Calculated properties

| Compound | Space group | Case | Method | Remark | Result | observed |
|---|---|---|---|---|---|---|
| sphalerite-type cadmium(II) selenide | - | +1% equibiaxial strain in (001) | PBEsol | - | directional harmonic mean hole mass ⟨1/m_h*⟩⁻¹ 0.121 m0; Hill shear modulus 15.51 GPa; Young's modulus E in the Hill approximation 42.15 GPa; energy relative to the unstrained structure 0.657 meV atom⁻¹; half-trace of the in-plane stress tensor (compression negative) 0.417 GPa | CdSe (F-43m): Young's modulus = 53 GPa (film, on GaSb (211)B substrate, nanoindentation); unstrained CdSe (P63mc): hole mass = 0.6 m_e (density-of-states), shear modulus = 15.3 GPa |
| KRb3I4 | Pm-3m | - | PBEsol | - | directional harmonic mean hole mass ⟨1/m_h*⟩⁻¹ 1.034 m0; Hill shear modulus 5.44 GPa; Young's modulus E in the Hill approximation 14.06 GPa; maximum phonon frequency at Γ (simulation cell) 82.82 cm-1; mixing energy relative to KI and RbI in the Fm-3m structure 4.007 meV atom⁻¹; Hill-averaged Poisson ratio 0.293 | - |
| rhombohedral KNbO3 | R3m | at 6 GPa | WC | doubtful | directional harmonic mean hole mass ⟨1/m_h*⟩⁻¹ 1.440 m0 | - |
| Mg2CaSb2 | P-3m1 | - | LDA | - | directional harmonic mean hole mass ⟨1/m_h*⟩⁻¹ 0.201 m0 | - |
| cubic boron monophosphide | - | under 12 GPa | PBE | - | directional harmonic mean hole mass ⟨1/m_h*⟩⁻¹ 0.287 m0 | - |
| wurtzite zinc monoselenide | - | under 2 GPa | PBEsol | - | directional harmonic mean hole mass ⟨1/m_h*⟩⁻¹ 0.267 m0 | ZnSe (F-43m) at ambient pressure: hole mass = 0.6 m_e (density-of-states) |
| rock-salt CsF | Fm-3m | at 2 GPa | PBE | - | directional harmonic mean hole mass ⟨1/m_h*⟩⁻¹ 1.857 m0; Hill shear modulus 11.02 GPa; Young's modulus E in the Hill approximation 29.51 GPa; elastic modulus C11 57.97 GPa; elastic modulus C12 17.01 GPa | CsF (Fm-3m) at ambient pressure: C12 = 12.45 GPa (300 K); CsF (NaCl structure, Fm-3m) at ambient pressure: shear modulus = 9.61 GPa (polycrystal, 298 K, Voigt-Reuss-Hill average of single-crystal constants, from single-crystal elastic constants), Young's modulus = 25.41 GPa (polycrystal, 298 K, Voigt-Reuss-Hill average of single-crystal constants, from single-crystal elastic constants), C11 = 44.06 GPa |
| Ga2BP3 | P3m1 | - | PBE | - | directional harmonic mean hole mass ⟨1/m_h*⟩⁻¹ 0.232 m0; Hill shear modulus 58.78 GPa; Young's modulus E in the Hill approximation 145.7 GPa; elastic modulus C11 164.2 GPa; elastic modulus C12 52.73 GPa | - |
| BeTe | F-43m | - | PBEsol | - | directional harmonic mean hole mass ⟨1/m_h*⟩⁻¹ 0.277 m0; Hill shear modulus 41.33 GPa; Young's modulus E in the Hill approximation 101.2 GPa; elastic modulus C11 101.6 GPa; elastic modulus C12 40.85 GPa | BeTe (F-43m): C11 = 89 GPa (film, Raman frequencies of folded acoustic phonons) |
| Al4P3As | P-4m2 | - | LDA | - | directional harmonic mean hole mass ⟨1/m_h*⟩⁻¹ 0.322 m0 | - |
| Al2PSb | P-4m2 | - | PBE+D3 | - | directional harmonic mean hole mass ⟨1/m_h*⟩⁻¹ 0.236 m0 | - |
| zinc-blende ZnTe | - | - | r2SCAN | - | directional harmonic mean hole mass ⟨1/m_h*⟩⁻¹ 0.228 m0 | hole mass = 0.68 m_e |
| CuKTe | P4/nmm | - | LDA | doubtful | directional harmonic mean hole mass ⟨1/m_h*⟩⁻¹ 0.305 m0 | - |
| ringwoodite (dimagnesium silicate) | - | ε_[001] = +1.6%, uniaxial | WC | doubtful | directional harmonic mean hole mass ⟨1/m_h*⟩⁻¹ 4.308 m0 | - |
| 2H-stannic sulfide | - | - | PBE+D3(BJ) | - | directional harmonic mean hole mass ⟨1/m_h*⟩⁻¹ 0.701 m0; Hill shear modulus 22.97 GPa; Young's modulus E in the Hill approximation 56.69 GPa; elastic modulus C11 125.4 GPa; elastic modulus C12 32.66 GPa | - |
| T2-Al2MgC2 | - | - | mBJ | - | directional harmonic mean hole mass ⟨1/m_h*⟩⁻¹ 0.651 m0 | - |
| wurtzite aluminium nitride | P63mc | uniaxially strained by +3% along [11-20], zero transverse strain | PBE+D3(BJ) | - | directional harmonic mean hole mass ⟨1/m_h*⟩⁻¹ 0.648 m0 | - |
| ZnBeSe2 | R3m | +1.5% equibiaxial strain in (0001) | r2SCAN | - | directional harmonic mean hole mass ⟨1/m_h*⟩⁻¹ 0.377 m0; energy relative to the unstrained structure 3.947 meV atom⁻¹; half-trace of the in-plane stress tensor (compression negative) 2.178 GPa | - |
| zinc-blende cadmium(II) telluride | - | -1% equibiaxial strain in (110) | AM05+SOC | - | directional harmonic mean hole mass ⟨1/m_h*⟩⁻¹ 0.095 m0; energy relative to the unstrained structure 1.456 meV atom⁻¹; half-trace of the in-plane stress tensor (compression negative) -0.650 GPa | unstrained CdTe (F-43m): hole mass = 0.72 m_e |
| InScN2 | P4/mmm | SL with (m, n) = (1, 1) | PBE | doubtful | directional harmonic mean hole mass ⟨1/m_h*⟩⁻¹ 0.526 m0 | - |
| fluorite ceric oxide | - | -1.5% equibiaxial strain in (001) | WC | doubtful | directional harmonic mean hole mass ⟨1/m_h*⟩⁻¹ 1.365 m0 | - |
| Sc2AlN3 | I4/mmm | +1.5% uniaxial strain along [001] | revPBE | - | directional harmonic mean hole mass ⟨1/m_h*⟩⁻¹ 0.339 m0; energy relative to the unstrained structure 1.934 meV atom⁻¹; uniaxial stress (tension positive) 3.846 GPa | - |
| Li4IBr3 | Pm-3m | - | vdW-DF | doubtful | directional harmonic mean hole mass ⟨1/m_h*⟩⁻¹ 1.003 m0 | - |
| rock-salt barium monoselenide | - | ε_[110] = -1%, uniaxial | vdW-DF-C09 | - | directional harmonic mean hole mass ⟨1/m_h*⟩⁻¹ 0.445 m0; energy relative to the unstrained structure 0.550 meV atom⁻¹; uniaxial stress (tension positive) -0.498 GPa | - |